Computed values

We ran DFT-r2SCAN on tetragonal YCuSi (yttrium copper silicide) (P4/nmm, No. 129) and found that its lattice constant a is 4.086 Å, its lattice constant c is 6.587 Å, its density is 5.451 g/cm³, its mean distance to the nearest neighbour is 2.638 Å, its shortest distance from Si to its first shell of neighbours is 2.499 Å and its longest distance from Si to its first shell of neighbours is 2.499 Å. We ran DFT-HSE06 on trigonal PbHg₂Te₃ (lead mercury telluride) (P3̄m1, No. 164) (at 3 GPa) and found that its computed band gap is 0.00 eV. When orthorhombic intermetallic MnOs₆Al₅ (Cmmm, No. 65) is calculated with AM05, the net moment is 0.18 μB/atom. We ran DFT-HSE06 on TaCu2Al (P4/mmm) and found that its energy of formation is -0.09 eV/atom. We ran BLYP on monoclinic Ba₂BiTaO₆ (barium bismuth tantalum oxide) (C2/m, No. 12) and found that its computed smallest direct gap is 2.607 eV. When Ba2BiTaO6 (R-3) is measured, the band gap is 3.2 eV (film, 40 nm, optical absorption). We ran DFT-r2SCAN on tetragonal intermetallic Au₃Mg₄ (I4/mmm, No. 139) and found that its volume is 18.5 Å³/atom. When orthorhombic NbO₂ (niobium dioxide) (Fmm2, No. 42) is calculated with HSE06+D3(BJ), the computed band gap is 0.00 eV. In experiments on NbO2 (I41/a), the band gap is 0.88 eV. When PtNi7Si8 (Cm) is calculated with DFT-r2SCAN, the mean distance from the Pt site to its 10 nearest neighbours is 2.554 Å. When cubic intermetallic Cr₃Sn (Pm3̄n, No. 223) is calculated with DFT-r2SCAN, the lattice constant a is 4.752 Å, the density is 8.500 g/cm³ and the mean distance to the nearest neighbour is 2.446 Å. We ran WC on rhombohedral intermetallic Zr₂IrRu₃ (R3̄m, No. 166) (-0.75% isotropic strain within the (0001) plane) (remark: doubtful: the average over energy may be far from the value at the Fermi level itself, and can even change the other way) and found that its density of states within about 0.2 eV of the Fermi level is 1.107 states/eV per atom. When monoclinic C₄H₇BrINS₂ (Cc, No. 9) (-1.5% axial strain in the [100] direction) is calculated with r²SCAN+D3(BJ), the volume is 13.9 Å³/atom. When unstrained C4H7BrINS2 (Cc) is measured, the volume is 14.56 Å³/atom (293 K, diffraction). We ran optB88-vdW on RbNCO (R3m) and found that its volume is 22.8 Å³/atom. We ran DFT-r2SCAN on trigonal Hg₂Cd₂SSe₃ (P3m1, No. 156) and found that its elastic constant C44 is 11.90 GPa, its Poisson's ratio (Hill average) is 0.377, its longitudinal speed of sound in a polycrystal is 3.301 km/s, its transverse speed of sound in a polycrystal is 1.469 km/s and its elastic Debye temperature is 161.7 K. We ran DFT-r2SCAN on trigonal Ge₄SiC (P3m1, No. 156) (-3% isotropic strain within the (0001) plane) and found that its volume is 17.6 Å³/atom. We ran DFT-PBEsol on hexagonal intermetallic MoPd₇ (P6̄m2, No. 187) and found that its density of states within about 0.2 eV of the Fermi level is 0.903 states/eV per atom, its shear modulus (Hill average) is 71.32 GPa, its Young's modulus (Hill average) is 193.3 GPa, its elastic constant C11 is 331.1 GPa, its elastic constant C12 is 173.7 GPa and its elastic constant C13 is 154.5 GPa. When BeHg2Te3 (Cmc21) is calculated with DFT-PBEsol, the bulk modulus is 47 GPa.